DFT-HSE06 predicts that La2CuFeO6 (R-3) has a calculated band-gap energy of 1.2 eV.
r2SCAN+U gives MgFeO(BO3) (Pnma) a calculated band-gap energy of 2.4 eV.
DFT-r2SCAN predicts that HfBe5 (P6/mmm) has a calculated band-gap energy of 0.0 eV.
DFT-HSE06 predicts that As4Ga2SiZn (I-42m) has a calculated band-gap energy of 1.7 eV.
HSE06+D3 gives C12H7O3F (P-1) a calculated band-gap energy of 3.8 eV.
DFT-HSE06 gives YAB (yttrium aluminum borate) (R32) a calculated band-gap energy of 7.4 eV. In experiments on it, the optical gap is 7.29 eV (vacuum-ultraviolet transmission cutoff).
DFT-HSE06 predicts that Ba3O6Ru (P21/c) has a calculated band-gap energy of 1.3 eV.
r2SCAN+rVV10 predicts that BaI3K (R3c) has a calculated band-gap energy of 4.6 eV.